Calculated properties

1. ilmenite-type ZnSiO3 (R-3): DFT (PBEsol) mean electronic relative permittivity 3.814, long-wavelength refractive index (mean over directions) 1.953, birefringence (extraordinary less ordinary index) 0.031 [observed: ZnSiO3 (amorphous): refractive index = 1.65 (at 589 nm)]
2. MgZn3Te4 (I-42m): DFT (PBE) volume 31.0 Å³ per atom
3. GaAl3S6 (Cm), (010) surface, 3.6 Å film: r2SCAN meta-GGA electron affinity 3.77 eV
4. Al4AsSb2P (Pm), neutral As-on-P antisite, 32-atom cell: r2SCAN meta-GGA mean outward shift of the defect site's first shell of neighbours 0.063 Å, largest shift of a host atom 0.066 Å
5. B2FeTi (Pmn2_1, #31), (110) facet, 8.0 Å thick: r2SCAN meta-GGA (remark: not the ground state) net moment 0.47 μB per atom
6. Lu2MnS4 thiospinel, neutral Lu monovacancy (V_Lu), 28-atom simulation cell: DFT (PBEsol) mean outward shift of the defect site's first shell of neighbours 0.110 Å, largest shift of a host atom 0.160 Å
7. Mo4S5Se3 (Pm), neutral Se-on-S antisite (site 4 of 5), 24-atom cell: HSE06 hybrid DFT calculated widest gap near the Fermi level 1.166 eV, calculated gap between filled and empty levels 1.166 eV
8. Hf2S3Se (P3m1), neutral Se vacancy, 24-atom cell, from the pure elements: MACE-MPA-0+D3(BJ) (machine-learned potential) defect formation energy 3.11 eV
9. beta-antimony(III,V) oxide, (001) facet, 9.1 Å thick: PBEsol+D3(BJ) surface energy 1.88 J/m²
10. Mo2S3Te (Cm, #8): PET-OMat-S+D3(BJ) (machine-learned potential) volume 19.2 Å³ per atom
11. Au3Cu3Sn2 (Amm2, #38): DFT (PBEsol) lattice constant a 4.401 Å, lattice constant b 6.091 Å, lattice constant c 9.861 Å
12. GeS2Se4Sn3Te2, two-dimensional structure: DFT (PBEsol) mean distance to the nearest neighbour 2.610 Å, height between the outermost atoms 3.526 Å, lattice constant a 7.410 Å, lattice constant b 13.16 Å, mean distance from S to its 3 nearest neighbours 2.552 Å, mean distance from Te to its 3 nearest neighbours 2.900 Å
13. rutile manganese difluoride (P4_2/mnm, #136), (001) facet, 6.6 Å thick: WC (remark: not the ground state) net moment 1.67 μB per atom
14. HfNi4As2 (P42/mnm), (001) surface, 5.6 Å film: DFT (PBE) mean distance to the nearest neighbour 2.386 Å, distance between the film's outermost nuclei 4.141 Å, shortest distance between two atoms 2.286 Å
15. BiCoZr (F-43m, #216), neutral Zr-on-Co antisite defect (Zr_Co), vs. pure elements, 24 atoms/cell: r2SCAN meta-GGA defect formation energy 5.17 eV
16. AgAl2Co (P4/mmm, #123), (110) facet, 8.2 Å thick: DFT (PBE) work function 4.69 eV
17. Mg4STe3 (P3m1), Sb substituting for Te (site 3 of 3), 1 in 12: DFT (PBEsol) (remark: doubtful: the moment doesn't fit the electron count, so bands are partly filled on this k-mesh) net spin moment of the cell 0.781 μB, largest spin moment on one atom 0.193 μB
18. Ca2GaSb (Amm2, #38): DFT (PBEsol) lattice constant a 4.190 Å, lattice constant b 4.576 Å, lattice constant c 11.28 Å, density 4.172 g/cm³, mean distance to the nearest neighbour 2.956 Å, shortest distance between two atoms 2.809 Å
19. CoNiPd2 (P4/mmm, #123), Cu substitutional on Co (Cu_Co), Cu doping level: 12.5%: DFT-LDA density of states within about 0.4 eV of the Fermi level 1.458 states/eV per atom, spin polarisation near the Fermi level -63.15 %, net spin moment of the cell 24.24 μB, largest spin moment on one atom 1.968 μB
20. SSeSn (Imma, #74), (110) facet, 5.3 Å thick: r2SCAN meta-GGA surface energy 0.32 J/m²
21. tetragonal barium titanium oxide: rigid-ion Morse (force field) (remark: doubtful) volume 12.8 Å³ per atom [observed: volume = 12.86 Å³/atom (diffraction)]
22. Al2N3Y (Cmc2_1, #36), (110) facet, 5.0 Å thick: DFT (PBEsol) surface energy 1.68 J/m²
23. BiSbSe3 (R3m, #160), two-dimensional structure, 1L: MS2 (remark: doubtful: it includes the strain energy of another functional's geometry) energy of formation -0.28 eV per atom
24. Sn2Ge3Si3 (P3m1): DFT (PBEsol) lattice constant a 4.100 Å, lattice constant c 13.44 Å